Calculated properties

monoclinic Pt11Al5 (space group P2/m) by r2SCAN meta-GGA → V/N 14.6 Å^3/atom
YNiAl (space group Pnma) by r2SCAN meta-GGA → V/N 18.0 Å^3/atom
hexagonal NiGaAm3S7 (space group P6_3) by r2SCAN meta-GGA → V/N 21.4 Å^3/atom
hexagonal Ir7Sn4B3 (space group P6_3/m) by r2SCAN meta-GGA → V/N 15.1 Å^3/atom; vs expt.: volume 14.96 Å³/atom (diffraction)